DFT results

## Li2B5N5(BH4)2 (P1)
G0W0 from r2SCAN results
calculated excess of the least direct gap over the band gap by G0W0, before the exciton: 0.00 eV

## LuPO4 (lutetium phosphate) (Cmcm)
DFT-HSE06 results
calculated least direct gap: 8.30 eV
experiment: LuPO4 (I41/amd): optical gap 8.6 eV (host exciton creation energy)

## NiGeSi2P4 (I-42m)
DFT-r2SCAN results
net magnetic moment: 0.00 μB per atom

## ScOI (scandium oxyiodide) (Pmmn)
DFT-r2SCAN results
density: 4.36 g/cm³
energy above competing phases: 20 meV/atom
cohesive energy: 5.49 eV/atom

## half-Heusler TaFeSb, temperature: 300
DFT-r2SCAN results
share of the heat-carrying phonons' scattering that is by four-phonon collisions at 300 K by the Boltzmann equation in r2SCAN: 3 %
free path beyond which half of the heat is carried at 300 K by the Boltzmann equation in r2SCAN: 63.9 nm

## LiCdInS2 (P3m1)
DFT-HSE06 results
formation energy: -0.75 eV per atom

## SrMg2N2 (P-3m1)
DFT-r2SCAN results
density: 3.80 g/cm³
cohesive energy: 3.83 eV/atom

## TaSeS (P3m1)
optB86b-vdW results
formation energy: -0.95 eV per atom

## Zn2SeS (Cmmm)
DFT-HSE06 results
volume: 22.6 Å³ per atom

## ZrNF (zirconium nitride fluoride) (R-3m)
DFT-r2SCAN results
calculated band gap: 2.44 eV

## MgBe2Cl6 (C2)
r2SCAN+rVV10 results
density: 2.08 g/cm³
cohesive energy: 3.76 eV/atom

## La2O2Se (lanthanum oxyselenide) (I4/mmm)
DFT-r2SCAN results
formation energy: -3.39 eV per atom

## Ra2LaTaO6 (I4/m)
DFT-r2SCAN results
calculated least direct gap: 4.08 eV

## LiCN (lithium cyanide) (Pmmn)
DFT-r2SCAN results
net magnetic moment: 0.00 μB per atom

## Cs2CuPdI5 (Pmm2)
r2SCAN+rVV10, averaged at 300 K results
mean hole mass: 1.76 mₑ

## Sr3Mn4Hg2P6 (C2/m)
r2SCAN+rVV10 results
hole mass in the heaviest direction: 6.68 mₑ
holes' distance to the next band at their edge: 0.04 eV
electrons' least distance to the next band, among the states near their edge: 0.00 eV
holes' least distance to the next band, among the states near their edge: 0.00 eV
distance from the electrons' edge to the other spin's: 0.00 eV
distance from the holes' edge to the other spin's: 0.00 eV